Q: What does PBEsol give for tetragonal GaB$_{4}$P$_{4}$Sb (I-4)?
A: The elastic constant C13 is 78.67 GPa, the elastic constant C33 is 250.7 GPa, the elastic constant C44 is 133.8 GPa, the Poisson's ratio (Hill average) is 0.175, the Vickers hardness (empirical estimate) is 16.84 GPa and the longitudinal speed of sound in a polycrystal is 8.184 km/s.

Q: What does PBEsol give for Tl3BO3 (P63/m)?
A: The lowest optical phonon at the zone centre (negative if imaginary) is 19.51 cm⁻¹, the mean electronic relative permittivity is 6.506 and the long-wavelength refractive index (mean over directions) is 2.551.

Task: estimate the HISS result for cubic Y$_{3}$GaO (Pm-3m).
Answer: volume 20.5 Å³/atom

Q: What does DD-r²SCANH give for orthorhombic LiCrO$_{2}$ (lithium chromite) (Cmcm)?
A: The net moment is 0.00 μB/atom.

Q: What does LDA give for rhombohedral GaAsO$_{3}$ (R3m)?
A: The lowest optical phonon at the zone centre (negative if imaginary) is 196.9 cm⁻¹, the mean electronic relative permittivity is 4.210, the long-wavelength refractive index (mean over directions) is 2.052 and the birefringence (extraordinary less ordinary index) is -0.065.

Task: estimate the PBEsol result for monoclinic Cs$_{3}$NaAuI$_{2}$Cl (Pm) (remark: without LO-TO splitting).
Answer: top optical phonon 143 cm-1

Task: estimate the B1WC result for monoclinic RbKO$_{2}$ (C2/c) (+2.25% strain applied along the [001] axis).
Answer: calculated band gap 3.59 eV

Task: estimate the optB86b-vdW result for orthorhombic BiPO$_{4}$ (bismuth(III) phosphate) (Cmcm).
Answer: volume 13.3 Å³/atom
Experiment gives BiPO4 (P21/m) a volume of 13.44 Å³/atom (diffraction).

Q: What does PET-OMat-S (machine-learned potential) give for monoclinic Ba$_{2}$ReH$_{7}$ (Cm) ((001) biaxial strain, ε = -1.6%)?
A: The volume is 14.3 Å³/atom.

Q: What does r2SCAN give for tetragonal AgFeSe$_{2}$ (I-42d) (in the unit cell of AgFeS$_{2}$)?
A: The lowest optical phonon at the zone centre (negative if imaginary) is -42.59 cm⁻¹.

Task: estimate the r2SCAN result for trigonal VTiSn$_{2}$C$_{4}$ (P3m1).
Answer: energy of formation 0.38 eV/atom

Q: What does PBEsol give for rhombohedral Cd$_{2}$SeTe (R3m) (-2% strain applied along the [0001] axis)?
A: The volume is 31.0 Å³/atom.

Task: estimate the RPA@r²SCAN result for triclinic Si$_{3}$GeS$_{4}$Se$_{4}$ (P1).
Answer: energy of mixing from GeSSe and SiSSe in the Cc structure -0.739 meV/atom

Task: estimate the r2SCAN result for hexagonal zinc telluride (P6$_{3}$mc) (+0.75% strain applied along the [11-20] axis).
Answer: mean transverse strain -0.206 %

Task: estimate the r²SCAN+rVV10 result for cubic MgTiRuIr (F-43m) ((111) biaxial strain, ε = -2%).
Answer: density of states within about 0.2 eV of the Fermi level 0.636 states/eV per atom, mean Fermi velocity 4.768 10⁵ m/s, energy relative to the unstrained cell 12.64 meV/atom and mean in-plane stress, positive in tension -7.148 GPa

Q: What does PBEsol give for trigonal BaSrCu$_{2}$Si$_{2}$ (P-3m1) (in the unit cell of BaCaCu$_{2}$Si$_{2}$)?
A: The resistivity from phonons at 300 K (in the basal plane) is 19.45 μΩ cm, the resistivity from phonons at 300 K (along c) is 122.0 μΩ cm, the electron-phonon coupling constant λ is 0.469 and the electrons' mean free path at 300 K is 4.786 nm.

Task: estimate the r2SCAN result for Cu6Zn2N (Fm-3m).
Answer: volume 11.7 Å³/atom

Task: estimate the r²SCAN-L result for cubic YPd$_{2}$Ga (Fm-3m).
Answer: volume 18.0 Å³/atom

Task: estimate the rSCAN result for cubic LiNbRhTl (F-43m).
Answer: calculated band gap 0.92 eV

Q: What does r²SCAN+D3(BJ) give for rhombohedral Lu$_{2}$PbBr$_{2}$ (R-3m) (remark: doubtful: the gap is so narrow that the bands may be crossed or inverted)?
A: The calculated smallest direct gap is 0.864 eV.

Q: What does r²SCAN+rVV10 give for trigonal HfTi$_{4}$Se$_{10}$ (P-3m1) (in the unit cell of HfZr$_{4}$Se$_{10}$)?
A: The calculated smallest direct gap is 0.257 eV.

Task: estimate the PET-OMat-S+D3(BJ) (machine-learned potential) result for rhombohedral AuAlSe$_{2}$ (R-3m).
Answer: volume 22.5 Å³/atom

Q: What does PET-MAD-S 1.6 (machine-learned potential) give for cubic TiTaNbIr (F-43m)?
A: The energy of formation is -0.47 eV/atom.

Task: estimate the HSE06 result for orthorhombic GdCo$_{2}$IrPt$_{2}$ (Imma) (remark: doubtful: the cell isn't fully relaxed).
Answer: volume 17.1 Å³/atom